tetragonal W2Sb (I4/mmm)
functional: r²SCAN
V/N: 22 Å³ per atom

orthorhombic In2Pt3 (Pnma)
functional: r²SCAN
V/N: 18 Å³ per atom

cubic zinc orthovanadate (P4_332)
functional: r²SCAN
V/N: 11 Å³ per atom

HgScO2 (P2/m)
functional: HSE06
V/N: 18 Å³ per atom

Ag3Br4 (R-3m)
functional: r2SCAN+rVV10
V/N: 25 Å³ per atom

rhombohedral AlLaSrGeO6 (R3)
functional: r²SCAN
V/N: 11 Å³ per atom

monoclinic SnSc2S4 (P2/m)
functional: r²SCAN
V/N: 23 Å³ per atom

Na3LiMo6Se8 (P-1)
functional: r²SCAN
V/N: 20 Å³ per atom

rhombohedral Al6Ni9Si10 (R3m)
functional: r²SCAN
V/N: 13 Å³ per atom

triclinic V16SnS24 (P-1)
functional: r²SCAN
V/N: 18 Å³ per atom

tetragonal Al2Co4KAs2 (P4/mmm)
functional: r²SCAN
V/N: 16 Å³ per atom

Cd4Zn4SeS7 (P1)
functional: r2SCAN+rVV10
V/N: 22 Å³ per atom

Na4SiO4 (P-421c)
functional: r²SCAN
V/N: 12 Å³ per atom
measured: Na4SiO4 (P-1): volume = 12.71 Å³/atom (diffraction)

Sr2La2As3 (R-3m)
functional: r2SCAN+rVV10
V/N: 34 Å³ per atom

orthorhombic Ga2Ir2Ge (Pbcn)
functional: r²SCAN
V/N: 15 Å³ per atom

triclinic Ta12Lu4O35S (P1)
functional: r2SCANh
V/N: 12 Å³ per atom

triclinic Bi17GdAs6Te18 (P1)
functional: r2SCAN+rVV10
V/N: 33 Å³ per atom

tetragonal Zn4Ir8NaK3Ge8 (P4mm)
functional: r2SCAN+rVV10
V/N: 19 Å³ per atom

rhombohedral In3LuSe6 (R3), without spin polarization
functional: r2SCAN+rVV10
V/N: 26 Å³ per atom

tetragonal TiYSb (P4/nmm)
functional: r2SCAN+rVV10
V/N: 23 Å³ per atom

rhombohedral W6SrO12 (R-3)
functional: r²SCAN
V/N: 12 Å³ per atom

trigonal lanthanum diiodide (P-3m1)
functional: r2SCAN+D4
V/N: 41 Å³ per atom
measured: LaI2 (I4/mmm): volume = 35.81 Å³/atom (diffraction)

hexagonal MoFe2N3 (P6_3/mmc)
functional: r²SCAN
V/N: 10 Å³ per atom

orthorhombic Al2Zn3LiCsTe7 (P222_1)
functional: HSE06+D3
V/N: 30 Å³ per atom

orthorhombic titanium(IV) sulfide (Pnma)
functional: r2SCAN+rVV10
V/N: 19 Å³ per atom
measured: TiS2 (C2/m): volume = 39.12 Å³/atom (diffraction)

trigonal Sc2LiNaTe4 (P-3m1)
functional: r2SCAN+rVV10
V/N: 27 Å³ per atom

monoclinic WTe2S2O15 (Cc)
functional: r2SCAN+D4
V/N: 13 Å³ per atom

MgPt2Al (I4/mmm)
functional: r2SCAN+rVV10
V/N: 15 Å³ per atom

monoclinic Pt6Cu5LiO12 (P2/m)
functional: r²SCAN
V/N: 12 Å³ per atom

rhombohedral silver chromium diselenide (R3m)
functional: r2SCANh
V/N: 21 Å³ per atom
measured: volume = 20.66 Å³/atom (4 K, diffraction)

tetragonal Nb2TaO3 (P4/mmm)
functional: r²SCAN
V/N: 12 Å³ per atom

ThCr2Si2-type Co2NdSi2
functional: r²SCAN
V/N: 15 Å³ per atom
measured: volume = 15.54 Å³/atom (diffraction)